ZnGd (Pm-3m): calculated and measured properties

### Lattice constant a
| source | value | notes |
|---|---|---|
| PBE | 3.607 Å | calculated |
| PBEsol | 3.537 Å | calculated |
| LDA | 3.492 Å | calculated |
| experiment | 3.618 Å | diffraction |

### Volume
| source | value | notes |
|---|---|---|
| PET-OMat-S (machine-learned potential) | 23.53 Å³/atom | calculated |
| PBEsol | 22.12 Å³/atom | calculated |
| LDA | 21.3 Å³/atom | calculated |
| PBE | 23.46 Å³/atom | calculated |
| SevenNet-0 (machine-learned potential) | 23.63 Å³/atom | calculated |
| SevenNet-l3i5 (machine-learned potential) | 23.68 Å³/atom | calculated |
| r2SCAN | 23.01 Å³/atom | calculated |
| CHGNet 0.3.0 (machine-learned potential) | 23.67 Å³/atom | calculated |
| experiment | 23.68 Å³/atom | diffraction |